With r2SCAN, we obtain for FeB2 [Pnma] a V/N of 7.1 Å3/atom. When FeB2 (P6/mmm) is measured, the volume is 8.12 Å³/atom (diffraction).

Calculations on anatase-type ZrO2 with r²SCAN+U yield a V/N of 14.4 Å3/atom. Experimentally, ZrO2 (P21/c) has a volume of 11.70 Å³/atom (diffraction).

With r²SCAN+rVV10, we obtain for Y2PtPS [P63/mmc] (no spin) a V/N of 19.9 Å3/atom.

Calculations on Ge3MoN3 [P-6m2] with r2SCAN yield a V/N of 13.9 Å3/atom.

Calculations on BiAl2O5 [Pnnm] with r²SCAN+rVV10 yield a V/N of 10.6 Å3/atom.

With r²SCAN+U, we obtain for TiNb2O5 [P63/mmc] a V/N of 11.9 Å3/atom.

Calculations on Ba2Ni3Ir5 [P6/mmm] with r2SCAN yield a V/N of 21.0 Å3/atom.

Calculations on AlBSF4 [Fmmm] with r²SCAN+rVV10 yield a V/N of 11.4 Å3/atom.

Calculations on InTi3N5 [Cmcm] with r2SCAN yield a V/N of 10.5 Å3/atom.

Calculations on LaFeSnO5 [P2_1] with r²SCAN+U+rVV10 yield a V/N of 13.1 Å3/atom.

Calculations on MgScNb2N5 [Cm] with r2SCAN yield a V/N of 11.8 Å3/atom.

With r2SCAN, we obtain for AgGaSiO5 [P1] a V/N of 16.3 Å3/atom.

With PBEsol, we obtain for akimotoite (MgSiO3) [R-3] a V/N of 8.8 Å3/atom. As measured, it has a volume of 8.75 Å³/atom (diffraction).

With r2SCAN, we obtain for Mg2Ga2O3 [P-3m1] a V/N of 12.0 Å3/atom.

Calculations on La2NiHfO6 [P2_1/c] with r²SCAN+U+rVV10 yield a V/N of 12.9 Å3/atom.

Calculations on BaSr2Tc2O7 [I4/mmm] with r2SCAN yield a V/N of 13.7 Å3/atom.

Calculations on TiCrSi2 [Cmmm] with r2SCAN yield a V/N of 13.5 Å3/atom.

Calculations on NaCoH4 [Imma] with r2SCAN yield a V/N of 7.6 Å3/atom.

With r²SCAN+rVV10, we obtain for SrC2 [Cmce] a V/N of 18.8 Å3/atom. In the lab, SrC2 (I4/mmm) shows a volume of 19.09 Å³/atom (diffraction).

Calculations on Ba2RhNbO6 [Fm-3m] with r2SCAN yield a V/N of 13.3 Å3/atom.

With r²SCAN+rVV10, we obtain for GeSi2P4 [I-42m] a V/N of 19.3 Å3/atom.

Calculations on V5Si3 [C2/m] with r2SCAN yield a V/N of 13.1 Å3/atom. Experimentally, V5Si3 (I4/mcm) has a volume of 13.21 Å³/atom (diffraction).

With r²SCAN+U, we obtain for Gd2Ni2O5 [Pbam] a V/N of 11.9 Å3/atom.

Calculations on Zr2Co3Al [R-3m] (no spin) with r2SCAN yield a V/N of 14.2 Å3/atom.

With r²SCAN+U, we obtain for SrCoO2F [Pna2_1] a V/N of 12.3 Å3/atom.

Calculations on NaMn3CrSe5 [Ama2] with r2SCAN yield a V/N of 20.0 Å3/atom.

Calculations on SnWO5 [P2_1/c] with r²SCAN+rVV10 yield a V/N of 11.7 Å3/atom.

With r²SCAN+rVV10, we obtain for Cu3SF [P213] a V/N of 14.0 Å3/atom.

With r²SCAN+U, we obtain for FeMo3O6 [Iba2] a V/N of 12.0 Å3/atom.

Calculations on NaAgFe2S4 [Pc] with r2SCAN yield a V/N of 21.9 Å3/atom.

Calculations on FeSiN2 [Pna2_1] with r2SCAN yield a V/N of 10.3 Å3/atom.

Calculations on La2Mg3N4 [P21/m] (no spin) with r2SCAN yield a V/N of 15.4 Å3/atom.